First-principles data

## LiF (lithium fluoride)
PBE0@PBE results
calculated widest gap near the Fermi level: 12.30 eV
calculated gap between filled and empty levels: 12.30 eV
expt.: band gap = 14.0 eV (rock-salt, approximate)

## Ga3InO6 (space group R3, no. 146)
PBEsol results
calculated widest gap near the Fermi level: 2.099 eV
calculated gap between filled and empty levels: 2.099 eV
expt.: (In0.25Ga0.75)2O3 (alloy): band gap = 4.55 eV (PLD film)

## ScGaN2 (space group R-3m), Ti substituting for Sc, 1 in 7
PBEsol results
calculated widest gap near the Fermi level: 1.235 eV
calculated gap between filled and empty levels: 0.000 eV

## MoS4W (space group P-6m2, no. 187), at a (0001) biaxial strain of +2%
HSE06 results
calculated widest gap near the Fermi level: 1.103 eV
calculated gap between filled and empty levels: 1.103 eV
expt.: unstrained MoS4W (alloy, P63/mmc): band gap = 1.4 eV (photoluminescence at ambient conditions)

## NaLi2H3 (space group P-3m1), Mg substituting for Na, 1 in 9
PW91 results
calculated widest gap near the Fermi level: 3.692 eV
calculated gap between filled and empty levels: 0.000 eV

## Ga3AlN4 (space group Pm), Sn substituting for Ga (site 3 of 3), 16.7% Sn
r2SCAN results
calculated widest gap near the Fermi level: 1.834 eV
calculated gap between filled and empty levels: 0.000 eV
expt.: Al0.25Ga0.75N (alloy): optical gap = 4.2 eV (film, nanostructure, 10 K, approximate absorption edge, waveguide layer in GaN quantum dot heterostructure, photoluminescence excitation)

## TaNbO5 (space group Pm), under +2.4% of biaxial strain in the (001) plane (on the ordered crystal's own axes)
PBE0 results
calculated widest gap near the Fermi level: 3.537 eV
calculated gap between filled and empty levels: 3.537 eV

## 4H-silicon carbide (space group P6_3mc, no. 186)
r2SCAN results
calculated widest gap near the Fermi level: 2.611 eV
calculated gap between filled and empty levels: 2.611 eV
expt.: band gap = 3.26 eV (4H, indirect)

## N8Sn3Ti3 (space group P-6, no. 174), substitutional C impurity at the N site (next to 3 Ti), 6.25% C-doped
PBE results
calculated widest gap near the Fermi level: 0.745 eV
calculated gap between filled and empty levels: 0.468 eV

## orthorhombic tridymite (silicon dioxide) (space group C222_1, no. 20)
HSE06@PBE results
calculated widest gap near the Fermi level: 7.418 eV
calculated gap between filled and empty levels: 7.418 eV
expt.: SiO2 (hexagonal, P3121): band gap = 8.9 eV (direct)

## argutite (germania), substitutional Fe impurity at the Ge site, 25% Fe-doped
HSE06 results
calculated widest gap near the Fermi level: 1.806 eV
calculated gap between filled and empty levels: 1.806 eV
net spin moment of the cell: 2 μB
largest spin moment on one atom: 1.757 μB
expt.: undoped GeO2 (rutile, P42/mnm): band gap = 4.68 eV (10 K, optical absorption)

## In2Ga3AlN6 (space group P1)
r2SCAN results
calculated widest gap near the Fermi level: 1.316 eV
calculated gap between filled and empty levels: 1.316 eV